Computed values

ScGaGe (P63/mmc) | DFT (PBE) | density of states within about 0.2 eV of the Fermi level: 0.579 states/eV per atom
NbTaLi2O6 (#148), at 6 GPa | DFT (PBE) | change in volume: -3.802 %
Ti3HfO8 (#65), +0.75% uniaxial strain along [010] | HSEsol | calculated band gap: 3.41 eV
Nb2TaK3O9 (#123), +1.12% shear strain between [001] and [110] | DFT (PBEsol) | calculated band gap: 1.76 eV
HfGeO4 (P4/mmm) | HSE06 hybrid DFT | calculated smallest direct gap: 0.683 eV
Si3Ge2Sn (#156) | DFT (PBE) | density of states within about 0.2 eV of the Fermi level: 0.067 states/eV per atom
GaInO3 (#8), +1.6% uniaxial strain along [001] | CHGNet 0.3.0 (machine-learned potential) | volume: 12.6 Å³ per atom [expt.: unstrained GaInO3 (P63/mmc): volume 11.42 Å³/atom (diffraction)]
MgGeN2 (R3m), +1.5% biaxial strain in the (0001) plane, other dimensions held | DFT (PBEsol) (remark: without LO-TO splitting) | highest zone-center phonon frequency: 801 cm⁻¹
wurtzite AlN, +3.6% shear strain between [0001] and [1-100] | DFT (PBE) | lowest optical phonon at the zone centre (negative if imaginary): 236.6 cm⁻¹ | mean electronic relative permittivity: 4.551 [expt.: unstrained AlN (P63mc): electronic permittivity 4.6]
Ge3Si3N8 (Pm), -3% uniaxial strain along [001], other dimensions held | DFT (PBEsol) | mean electron effective mass: 0.38 electron masses
NiCo2Si6 (P-3m1) | r2SCAN meta-GGA | formation energy: -0.43 eV per atom
TiVO4 (I-4m2), +1.2% biaxial strain in the (110) plane | DFT (PBEsol) | volume: 11.1 Å³ per atom
ZrW2 (Fd-3m), -3.6% biaxial strain in the (001) plane, other dimensions held | DFT-LDA | calculated band gap: 0.00 eV [expt.: unstrained ZrW2 (Fd-3m): band gap 0 eV (a metal, no gap)]
TaTi2Al6 (C222) | LAK | density of states within about 0.2 eV of the Fermi level: 0.956 states/eV per atom
SnCuO2, two-dimensional (2D) nanosheet | PBE+D3 | work function: 5.04 eV
Cd4SSe2Te (#8) | PET-MAD-S 1.6 (machine-learned potential) | bulk modulus: 47 GPa
ZrHf5N6 (C2/m) | DFT (PBE) | density: 12.59 g/cm³ | mean distance to the nearest neighbour: 2.257 Å | lattice constant a: 16.71 Å | lattice constant b: 3.211 Å | lattice constant c: 5.568 Å | β of the conventional cell: 109.4 °
WMoRuO9 (P4mm), +2% biaxial strain in the (110) plane | TPSS | energy relative to the unstrained cell: 8.683 meV/atom | mean in-plane stress, positive in tension: 4.946 GPa
CuAlTi2O6 (R3), -2% uniaxial strain along [1-100] | rigid-ion Morse (force field) (remark: without LO-TO splitting) | highest zone-center phonon frequency: 857 cm⁻¹
AlFe2Mo (#139), -1.5% biaxial strain in the (001) plane | EAM (force field) | volume: 13.5 Å³ per atom
Zn9Mn3B5 (#189) | DFT (PBE) | largest spin moment on one atom: 2.320 μB
MnCdAsCl (#156), on the lattice of CdZnAsCl | rVV10+U | net magnetic moment: 1.25 μB per atom
GaAlIn3Sb5 (#8) | MACE-MPA-0 (machine-learned potential) (remark: without LO-TO splitting) | highest zone-center phonon frequency: 287 cm⁻¹
Ti2WNbO8 (#71), +1.5% uniaxial strain along [100] | vdW-DF-cx | volume: 11.0 Å³ per atom